paraelectric antimony sulfoiodide was studied in LDA, where its calculated widest DOS gap near the Fermi level EF equals 1.455 eV and its calculated HOMO-LUMO gap equals 1.455 eV. When it is measured, the band gap is 1.9 eV (powder, room-temperature diffuse reflectance). In4CdMgO8 [#216] was studied in HSE03, where its calculated widest DOS gap near the Fermi level EF equals 2.742 eV and its calculated HOMO-LUMO gap equals 2.742 eV.